Crystal & Symmetry & Case & lab value & Theory & Remark & Result \\
\hline
CoCl2 & C2/m & - & CoCl2 (R-3m): optical gap 3.35 eV (single crystal, charge-transfer absorption edge) & HSEsol & - & calculated band gap 3.88 eV \\
cubic aluminum silver oxide AlAgO$_3$ & #221 & - & - & MACE-MPA-0 (machine-learned potential) & - & lowest optical phonon at the zone centre (negative if imaginary) -366.5 cm⁻¹ \\
hexagonal hafnium sulfide Hf$_2$S & #194 & +0.5% biaxial strain in the (11-20) plane & - & PET-OMat-S (machine-learned potential) & - & volume 19.6 Å³ per atom \\
L12 AlFe$_3$ & #221 & - & AlFe3 (Fm-3m): ordered moment 2.2 μB (for Fe, Fe_I site with eight Fe neighbours, ordered compound) & WC & - & density of states within about 0.2 eV of the Fermi level 0.527 states/eV per atom; mean Fermi velocity 2.930 10⁵ m/s; spin polarisation near the Fermi level -27.78 %; largest spin moment on one atom 2.338 μB \\
cubic intermetallic Mg$_2$TlZn & #216 & - & - & PBEsol+D3(BJ)-ATM & - & formation energy 0.08 eV per atom \\
tetragonal zinc tin copper oxide ZnSn$_2$CuO$_4$ & #99 & - & - & SevenNet-l3i5 (machine-learned potential) & without LO-TO splitting & highest zone-center phonon 473 cm⁻¹ \\
monoclinic niobium molybdenum nitride NbMo$_3$N$_4$ & #12 & - & - & GGA-PBEsol & - & lattice constant a 12.37 Å; lattice constant b 2.859 Å; lattice constant c 4.925 Å; density 9.076 g/cm³; mean distance to the nearest neighbour 2.160 Å; β of the conventional cell 113.4 ° \\
KZnP & P63/mmc & -1% biaxial strain in the (0001) plane & - & PET-OMat-S+D3(BJ) (machine-learned potential) & without LO-TO splitting & highest zone-center phonon 341 cm⁻¹ \\